DFT results

When GaAlAsSb (space group R3m) is calculated with HSE06@PBE, the calculated electronic band gap is 1.05 eV.

When AlB3N4 (space group Amm2) (at 0.5 GPa) is calculated with rVV10, the calculated electronic band gap is 2.37 eV.

When Nowotny–Juza LiZnP ([001] axis strained by +1%, remaining dimensions unchanged) is calculated with GW (G0W0 from PBE), the calculated electronic band gap is 1.75 eV. Measurements on unstrained LiZnP (F-43m) find a band gap of 2.04 eV (direct).

When SiBr4 (space group P21/c) (-0.75% uniaxial strain along [001]) is calculated with r2SCAN+D3(BJ), the calculated electronic band gap is 4.66 eV.

When a 2D sheet of AuBr (under an in-plane biaxial strain of +1%) is calculated with r2SCAN, the calculated electronic band gap is 2.47 eV.

When MgZnO2 (space group P3m1) (+2% biaxial strain parallel to (10-10), zero out-of-plane strain) is calculated with PBE+D3, the calculated electronic band gap is 1.73 eV. Experimentally, Mg0.5Zn0.5O (alloy) has a band gap of 4.5 eV (film).

We ran mBJ on ZnCd3Te4 (space group P-43m) and found that its calculated electronic band gap is 1.80 eV.

When Si2GeO6 (space group C2) ((001) plane strained biaxially by +2.4%) is calculated with PBE, the calculated electronic band gap is 4.48 eV.

We ran PBEsol on CdZnSSe (space group Pmm2) ((100) plane strained biaxially by +0.75%) and found that its calculated electronic band gap is 0.82 eV. Measurements on Cd0.5Zn0.5S0.5Se0.5 (wurtzite, P63mc) find a band gap of 2.45 eV (film, 300 K, optical transmission).

When Hf3GeO8 (space group P-43m) is calculated with GW (G0W0 from PBE), the calculated electronic band gap is 5.92 eV.

When BaPbHfZrO6 (space group Pmmm) ([010] axis strained by +2%, remaining dimensions unchanged) is calculated with HSE06@PBE, the calculated electronic band gap is 4.64 eV.

When Ba2OSe (space group P3m1) (fixed Ba2OTe cell) is calculated with HSE06, the calculated electronic band gap is 2.53 eV.